DFT results

[r2SCAN with independent particles and HSE06's gap, where absorption reaches 1 per μm] Pb2(BO3)Br in P321 (remark: by direct transitions alone, 0.12 eV above the indirect gap): absorption onset (α = 1 μm⁻¹) = 4.41 eV
[r²SCAN] Mn2Fe5Al in P4/mmm: bulk modulus = 153 GPa
[r2SCAN+rVV10] chalcopyrite ZnSnAs2: κL along a at 300 K (BTE, r2SCAN) = 17.67 W/m·K, κL along b at 300 K (r2SCAN, phonon BTE) = 17.67 W/m·K, κph ∥ c (300 K, BTE, r2SCAN) = 18.64 W/m·K, mean free path above which phonons carry half of the heat at 300 K (Boltzmann transport, r²SCAN) = 245.8 nm, isotopically pure average lattice thermal conductivity at 300 K (r2SCAN, BTE) = 18.48 W/m·K, four-phonon scattering fraction for heat-carrying modes at 300 K from the Boltzmann transport equation with r2SCAN = 11.7 % [lab value: thermal conductivity 5.6 W/(m K) (polycrystal, 300 K, flash thermal diffusivity), thermal conductivity 15 W/(m K) (chalcopyrite, 300 K)]
[a thermal average over PBEsol's bands (fitted to HSE06's, with spin-orbit coupling)] chalcopyrite BeSiAs2: hole conductivity effective mass (HSE06 bands) = 0.403 mₑ